BiSbTe3 (R3m) | PBE+D3(BJ) | lattice constant a 4.328 Å | lattice constant c 30.08 Å | density 7.284 g/cm³ | mean distance to the nearest neighbour 3.063 Å
SrCrB3O7 (Cmme) | PBE+U | lattice constant a 8.138 Å | lattice constant b 12.05 Å | lattice constant c 4.599 Å
Rh<sub>5</sub>B<sub>4</sub> (P6<sub>3</sub>/mmc, hexagonal), at a pressure of 5 GPa | r2SCAN | lattice constant a 3.307 Å | lattice constant c 20.13 Å | density 9.715 g/cm³ | mean distance to the nearest neighbour 2.116 Å | shortest distance from Rh to its first shell of neighbours 2.064 Å | longest distance from Rh to its first shell of neighbours 2.274 Å [observed: Rh5B4 (P63/mmc) at ambient pressure: a = 3.306, c = 20.394 Å (diffraction); Rh5B4 (hexagonal, P63/mmc) at ambient pressure: density 9.6 g/cm³ (theoretical density from lattice)]
MgSnO<sub>2</sub> (P4mm, tetragonal) | PBE+D3(BJ) | lattice constant a 3.932 Å | lattice constant c 13.16 Å | density 4.284 g/cm³ | mean distance to the nearest neighbour 2.102 Å | shortest distance from Sn to its first shell of neighbours 2.248 Å | longest distance from Sn to its first shell of neighbours 2.282 Å